When CN2Ta2V [P3m1] (lattice parameters set to Ta2NbCN2 values) is calculated with PBEsol, the DOS within ~0.2 eV of EF is 0.538 states/eV per atom, the ħω_p (directional average) is 3.529 eV, the ab-plane unscreened plasma frequency is 4.245 eV, the c-axis Drude plasma frequency is 1.148 eV, the direction-averaged ρλ is 13.18 10⁻¹⁶ Ω m² and the ρ0λ within the basal plane is 9.087 10⁻¹⁶ Ω m². Measurements on BaCu2Se2 (I4/mmm) find a volume of 21.52 Å³/atom (diffraction). We ran PBE on BaCu2Se2 [I4/mmm] and found that its average volume per atom is 21.8 A^3/atom. When Hf2IPSi2 [P4mm] is calculated with AM05 (remark: doubtful: it includes the strain energy of another functional's geometry), the formation enthalpy is -0.70 eV/atom. When Ge2SbV [R3m] (biaxial ε∥ = +2.4%, (0001) plane) is calculated with PBEsol, the a is 3.723 angstrom, the c-axis length is 19.76 angstrom, the ρ is 6.679 g/cm^3, the nearest-neighbor distance averaged over all atoms is 2.593 angstrom, the shortest V–X distance (X in the first shell) is 2.540 angstrom and the longest V–neighbour distance in the first coordination sphere is 2.760 angstrom. We ran LDA on In3Ga5Se6S2 [P3m1] and found that its average electron effective mass is 0.10 m₀. We ran PBEsol on Mo3N4W [P-6m2] and found that its a is 2.837 angstrom, its c-axis length is 11.35 angstrom, its ρ is 11.08 g/cm^3, its nearest-neighbor distance averaged over all atoms is 2.144 angstrom, its shortest Mo–X distance (X in the first shell) is 2.139 angstrom and its longest Mo–neighbour distance in the first coordination sphere is 2.226 angstrom. We ran PBE on ZrPtGe [F-43m] (remark: without LO-TO splitting) and found that its maximum zone-center phonon frequency (no LO-TO splitting) is 206 1/cm. We ran PBEsol on Mo2NbW2 [Fmm2] and found that its a is 3.162 angstrom, its b lattice parameter is 4.476 angstrom, its c-axis length is 22.41 angstrom, its ρ is 13.66 g/cm^3, its nearest-neighbor distance averaged over all atoms is 2.716 angstrom and its shortest W–X distance (X in the first shell) is 2.707 angstrom. When AlCo (B2, Pm-3m) is measured, the density is 6.14 g/cm³ (from lattice parameters). We ran PBE on AlCo [R-3m] (collinear AFM, moments changing sign from one (10-11) plane to the next) and found that its ρ is 5.833 g/cm^3 and its nearest-neighbor distance averaged over all atoms is 2.488 angstrom. We ran RPBE on Ruddlesden-Popper O4Sr2Zr [I4/mmm] (biaxial ε∥ = +0.8%, (001) plane) (remark: doubtful) and found that its average electron effective mass is 0.57 m₀. We ran AM05 on KAlSiO4 [P31c] (-3% biaxial strain in the (0001) plane, other dimensions held) and found that its reciprocal of the direction-averaged inverse hole effective mass is 1.886 m₀, its energy difference ΔE with respect to the unstrained lattice is 11.06 meV per atom and its average in-plane stress (tensile positive) is -4.401 GPa. We ran RPBE on CdSe2Zn [R3m] (biaxial ε∥ = +2%, (0001) plane) and found that its energy difference ΔE with respect to the unstrained lattice is 5.408 meV per atom and its average in-plane stress (tensile positive) is 1.542 GPa. When Br3Cs2I3Sn2 [Pmmm] (biaxial ε∥ = -0.75%, (001) plane) is calculated with PBE, the longest Cs–neighbour distance in the first coordination sphere is 4.498 angstrom and the (001) out-of-plane strain is 0.226 %. When H2LiMg [P4/mmm] (lattice parameters set to LiZnH2 values) is calculated with PBEsol, the DOS within ~0.2 eV of EF is 0.209 states/eV per atom and the mean carrier speed at the Fermi energy is 6.622 10⁵ m/s. Experiment gives Au3EuIn3 (Pmmn) a = 4.542 Å (X-ray diffraction, on the paper's own axes). We ran PBE+U on Au3EuIn3 [Pmmn] and found that its a is 4.596 angstrom, its b lattice parameter is 7.899 angstrom and its c-axis length is 9.331 angstrom. When CdMgSTe [R3m] (biaxial ε∥ = +1%, (11-20) plane) is calculated with PBE, the lowest q = 0 optical phonon frequency ν_opt (minus sign if imaginary) is 53.94 1/cm.